Calculated properties

hybrid DFT (HSE06) run on GaMgPd (P2₁/c) finished: calculated band gap = 0.00 eV
r2SCAN0 run on C₅H₆N₂O₅ (P1̄), under 6 GPa pressure finished: calculated band gap = 4.33 eV
evGW0@r2SCAN run on AsBGaP (R3m) finished: calculated band gap = 1.52 eV
HSE12 run on Al₃GaO₄ (C2), -1% (001) biaxial strain finished: calculated band gap = 3.50 eV
HSE03 run on AlMo₃ (Fm3̄m) finished: calculated band gap = 0.00 eV [observed: AlMo3 (Pm-3n): band gap 0 eV (a metal, no gap)]
HSE12 run on AuCsSe₂ (P4/mbm), under 1 GPa pressure finished: calculated band gap = 2.05 eV
RS-DDH run on Ag₃NbS₂Se₂ (Cmm2) finished: calculated band gap = 2.60 eV
hybrid DFT (HSE06) run on Ba2ZrSnO6 (P4/mmm) finished: calculated band gap = 5.10 eV [observed: BaZr0.5Sn0.5O3 (alloy, Pm-3m): band gap 4.2 eV (UV-vis diffuse reflectance at room temperature)]
DD-r2SCANH run on BeSc2SiN4 (I-42m) finished: calculated band gap = 3.17 eV
DFT (LDA) run on Fe₂Ir₂Si₂TiZr (P4̄m2) finished: calculated band gap = 0.00 eV
hybrid DFT (HSE06) run on Cd₂Hg₂S₃Se (P4/mmm) finished: calculated band gap = 0.00 eV
hybrid DFT (HSE06) run on NiAs-type IrSn (P63/mmc), at 3 GPa finished: calculated band gap = 0.00 eV